Task: estimate the HSE result for rhombohedral TiBaO3 (R3m, no. 160).
Answer: calculated least direct gap 4.35 eV and calculated band gap with spin-orbit coupling 3.97 eV
In the lab, TiBaO3 (P4mm) shows a smallest direct gap of 3.05 eV (298 K, optical absorption) and a band gap of 3.1 eV (bulk).

Task: estimate the r²SCAN result for scheelite-type ZnCaF4.
Answer: volume 13 Å³/atom
Experiment gives it a volume of 13.00 Å³/atom (diffraction).

Q: What does r²SCAN+rVV10 give for yttrium aluminium monoclinic (Al2Y4O9)?
A: The elongation of the equilibrium shape is 1.16, the flatness of the equilibrium shape is 1.11, the share of the equilibrium shape on its main form of face is 57 %, the mean surface energy of the equilibrium shape is 1.37 J/m², the formation energy of a 5 nm particle is -3.583 eV per atom and the sphericity of the equilibrium shape is 0.867.

Q: What does HSE06+D3 give for orthorhombic HgPrCsSe3 (Cmcm, no. 63) (remark: 4f levels left out)?
A: The calculated band gap is 2.3 eV.

Q: What does HSE give for tetragonal AlMg2CuSe4 (I-42m, no. 121)?
A: The calculated least direct gap is 2.72 eV and the calculated band gap with spin-orbit coupling is 2.67 eV.

Task: estimate the r²SCAN result for rhombohedral Pd3NiCaO8 (R-3m, no. 166).
Answer: net moment 0.0 μB/atom

Q: What does r²SCAN give for a neutral Te vacancy in Pd8Ge2Te (C2/m)?
A: The change of the net moment by a vacancy is 0.00 μB.

Q: What does r²SCAN give for the (3-1-21) facet of rhombohedral Ga4RhNi3 (R3, no. 146) (spin-restricted)?
A: The surface energy is 1.6 J/m2.

Task: estimate the r²SCAN result for the (001) facet of tetragonal Sr3Ge2O7 (I4/mmm, no. 139).
Answer: surface energy 0.7 J/m2

Q: What does r²SCAN+rVV10 give for zircon-type HfSiO4?
A: The volume is 11 Å³/atom.
In experiments on HfSiO4 (I41/amd), the volume is 10.73 Å³/atom (diffraction).

Task: estimate the r²SCAN result for the (105) facet of tetragonal Pt2DyGe2 (I4/mmm, no. 139).
Answer: surface energy 0.9 J/m2

Task: estimate the HSE result for orthorhombic MnK2Se2 (Ibam, no. 72).
Answer: calculated band gap 3.2 eV

Task: estimate the r²SCAN result for monoclinic AuRbS3 (C2/c, no. 15).
Answer: energy of formation -0.5 eV/atom

Q: What does r²SCAN+rVV10 give for KLiO (P4/nmm)?
A: The calculated band gap is 4.1 eV.

Task: estimate the r²SCAN+rVV10 result for the (111) facet of monoclinic RhAuTe4 (C2/m, no. 12).
Answer: work function 4.8 eV

Task: estimate the RPBE result for the (20-1) facet of monoclinic V5RbSe8 (C2/m, no. 12) (slab: large).
Answer: adsorption energy of H by RPBE 0.57 eV

Q: What does r²SCAN give for the (30-32) surface of Ni2Si (P-62m) (no spin)?
A: The work function is 4.8 eV.
As measured, Ni2Si (Pnma) has a work function of 4.94 eV.

Q: What does r²SCAN+rVV10 give for rhombohedral GdS2H (R-3m, no. 166)?
A: The shear modulus is 12 GPa and the Young's modulus is 33 GPa.

Task: estimate the r²SCAN result for La7Ga16MoO36 (Cm).
Answer: calculated band gap 1.5 eV

Task: estimate the HSE result for rhombohedral Nb7Li24AsO32 (R3m, no. 160).
Answer: volume 9 Å³/atom

Task: estimate the r²SCAN result for tetragonal NiHf4Si (P4/mcc, no. 124).
Answer: shear modulus 53 GPa and Young's modulus 140 GPa

Task: estimate the r²SCAN result for orthorhombic Pd2Se (Pnma, no. 62).
Answer: bulk modulus 110 GPa

Task: estimate the r²SCAN result for monoclinic W2Ba2N5 (C2/m, no. 12).
Answer: density 7.80 g/cm³, energy above competing phases -37 meV/atom, cohesive energy 5.80 eV/atom and states at Fermi level 0.12 per eV per atom

Q: What does r²SCAN give for the (100) facet of B2 ZnY?
A: The surface energy is 1.4 J/m2.

Task: estimate the r²SCAN+rVV10 result for hexagonal Mo3BaTe3 (P6_3/m, no. 176).
Answer: net moment 0.0 μB/atom

Q: What does r²SCANh give for tetragonal CrCu16Ba7O16 (I-42m, no. 121)?
A: The largest atomic moment is 3.21 μB and the magnetisation is 0.07 T.

Task: estimate the r²SCAN result for the (01-1) facet of triclinic Cd8Ag15NaSi8S32 (P1, no. 1).
Answer: surface energy 0.3 J/m2

Task: estimate the r²SCAN+rVV10 result for tetragonal Al3Co2 (I4/mmm, no. 139).
Answer: density 5.45 g/cm³, energy above competing phases 19 meV/atom, cohesive energy 4.70 eV/atom and states at Fermi level 0.24 per eV per atom

Q: What does r²SCAN give for trigonal Ni2CaLiGe2 (P-3m1, no. 164)?
A: The bulk modulus is 80 GPa.

Task: estimate the r²SCAN result for rhombohedral Al2Ca3O6 (R-3, no. 148).
Answer: density 2.98 g/cm³, energy above competing phases 74 meV/atom and cohesive energy 5.99 eV/atom
In experiments on Al2Ca3O6 (cubic, Pa-3), the density is 3.06 g/cm³.

Q: What does r²SCAN+rVV10 give for (H3O)4HfWF12 (C2/m)?
A: The bulk modulus is 12 GPa.

Task: estimate the r²SCAN result for orthorhombic Sn7Co2Pr3 (Cmmm, no. 65).
Answer: shear modulus 39 GPa and Young's modulus 101 GPa